First-principles data

At the DFT-PBEsol level, anatase-type zirconia [I4₁/amd] (-3% (110) biaxial strain) shows a CBM effective mass of 0.58 m₀.
At the DFT (r2SCAN) level, TiMoS₅ [Pmn2₁] shows a calculated band-gap energy of 0.00 eV.
According to DFT-PBEsol, a freestanding sheet of CdI₂ (cadmium iodide) (biaxial strain ε∥ = -0.8%) has a conduction band minimum below the vacuum level of 3.84 eV.
According to GLLB-SC, Na3SbS3 [R3c] (at 6 GPa) has a calculated minimum direct energy gap of 3.938 eV.
According to LAK, Cs₂Al₂SO₃ [R3̄m] has an E_f of -2.51 eV atom⁻¹.
According to DFT (LDA), BiGaSe₂Te [P3m1] (1 GPa) has a mean density of states in a window of roughly ±0.4 eV centred on EF of 0.238 states/eV per atom.
At the DFT-PBEsol level, In2AlN3 [Cmc21] (+0.75% biaxial strain in the (100) plane) shows a lattice constant a of 3.342 Å, a cell parameter along the b axis of 17.77 Å, a c-axis lattice parameter of 5.533 Å, a volumetric mass density of 6.037 g/cm³, a mean NN distance of 1.985 Å and a minimum first-shell coordination distance d_min of In of 2.135 Å.
According to DFT-PBEsol, rutile SnO2 [P42/mnm] (+1.6% uniaxial strain along [001]) has a strain energy per atom of 2.777 meV atom⁻¹ and a uniaxial stress (+ tensile, − compressive) of 4.645 GPa.
According to PBE+D3(BJ), HfSnS₂Se₂ [P3m1] (+1.5% (0001) biaxial strain) has a calculated band-gap energy of 0.58 eV.
At the DFT (r2SCAN) level, Ba2ZrTiO6 [P4/mmm] (+2% uniaxial strain along [001], other dimensions held) shows a mean NN distance of 2.200 Å, a minimum first-shell coordination distance d_min of Ba of 2.892 Å and a maximum distance from Ba to its first-shell neighbors of 2.935 Å.
According to r2SCAN+rVV10, LaZrFe₄Si₄ [C2/m] has a calculated band-gap energy of 0.00 eV.
In experiments on Fe0.5Co0.5 (B2, Pm-3m), the ordered moment is 3 μB (for Fe, ordered alloy, approximate value, polarised neutron diffraction). At the DFT-PBEsol level, CoFe [Cm] shows a mean density of states in a window of roughly ±0.2 eV centred on EF of 0.796 states/eV per atom, a spin polarization near the Fermi level of -61.23 % and a maximum site-projected spin moment of 2.595 μB.
At the WC level, ordered Hf₀.₅Zr₀.₅N [C2/m] shows a mean density of states in a window of roughly ±0.2 eV centred on EF of 0.258 states/eV per atom.
At the DFT (LDA) level, ordered ScGa₀.₅Al₀.₅O₃ [Cm] (+3.6% (100) biaxial strain) shows a calculated band-gap energy of 3.46 eV.
According to RPBE, BAlN₂ [P3m1] has a relative total energy (Cm phase taken as zero) of 35.32 meV atom⁻¹.
At the DFT-PBEsol level, In2GeSiO7 [Cm] (+2.4% biaxial strain in the (001) plane) shows a lattice constant a of 6.759 Å, a cell parameter along the b axis of 8.980 Å, a c-axis lattice parameter of 4.750 Å, a volumetric mass density of 5.236 g/cm³, a mean NN distance of 1.768 Å and a minimum first-shell coordination distance d_min of O of 1.621 Å.
According to hybrid DFT (HSE06), LiAg3Br4 [C2/m] has a calculated minimum direct energy gap of 2.624 eV.
In experiments on Ge3N4 (phase not stated), the formation enthalpy is -65.27 kJ/mol (298 K). According to DFT-PBEsol, gamma-Ge3N4 [Fd-3m] has an E_f of -0.12 eV atom⁻¹.
Experiment gives unstrained AlSb (F-43m) a band gap of 1.6 eV. At the GW (G0W0 from PBE) level, zincblende aluminum antimonide (+0.5% uniaxial deformation along [111]) (remark: doubtful: the k-points may have missed a band edge, or a crossing of bands) shows a calculated band-gap energy of 1.69 eV.
At the DFT-PBE level, ScNbO₄ (scandium niobate) [Cmmm] (+3% uniaxial deformation along [010]) shows a strain energy per atom of 7.403 meV atom⁻¹ and a uniaxial stress (+ tensile, − compressive) of 6.388 GPa.
At the DFT-PBE level, half-Heusler ScAuSn [F4̄3m] (-1.5% uniaxial deformation along [001]) shows a lowest Γ-point phonon frequency excluding acoustic modes (imaginary reported as negative) of 145.5 1/cm.
According to DFT-PBE, ordered SrZr₀.₅Ti₀.₅O₃ [P4/mmm] has an E_f of -3.18 eV atom⁻¹.
At the DFT-PBEsol level, FeSi-type osmium monosilicide shows an orientationally averaged effective hole mass (harmonic average) of 1.611 m₀, a shear modulus (VRH average) of 84.05 GPa, a Young's modulus E in the Hill approximation of 225.1 GPa, a single-crystal elastic constant C11 of 275.4 GPa and a single-crystal elastic constant C12 of 212.7 GPa.
At the DFT-PBE level, TlAlH₄ [C2/c] shows a volume per atom of 12.0 Å³ per atom.
At the SCAN level, IrPt₃Ni₄Si₈ [Pm] (+0.8% uniaxial deformation along [100]) shows a mean density of states in a window of roughly ±0.4 eV centred on EF of 0.259 states/eV per atom.
According to DFT-PBEsol, HfMoN₂ [P6̄m2] (-1% (0001) biaxial strain) has a lowest Γ-point phonon frequency excluding acoustic modes (imaginary reported as negative) of 108.7 1/cm.
At the PET-MAD-S 1.6 (machine-learned potential) level, Co₃NiSi₈ [Cmmm] (+1.6% (001) biaxial strain) shows a strain energy per atom of 5.590 meV atom⁻¹ and a mean biaxial stress (tension positive) of 4.285 GPa.
Measurements on unstrained OsSb2 (Pnnm) find a band gap of 0.2 eV. According to HSE06@PBE, marcasite-type osmium diantimonide (-2% uniaxial deformation along [100]) has a calculated band-gap energy of 0.76 eV.
According to DFT-PBEsol, MnFe₂Ni₃ [Pmmm] (+1.5% (100) biaxial strain) has a lattice constant a of 2.438 Å, a cell parameter along the b axis of 3.600 Å, a c-axis lattice parameter of 7.484 Å, a volumetric mass density of 8.662 g/cm³, a mean NN distance of 2.438 Å and a minimum first-shell coordination distance d_min of Mn of 2.438 Å.
According to r2SCAN+rVV10, Ca2BiNbO6 [Amm2] has an E_f of -2.58 eV atom⁻¹.
According to PET-MAD-S 1.6 (machine-learned potential), ordered W₀.₈Mo₀.₂N [Cm] (remark: without LO-TO splitting) has a top zone-centre optical mode of 562 1/cm.
According to DFT-PBE, CuSe [Fm-3m] has a calculated band-gap energy of 0.00 eV.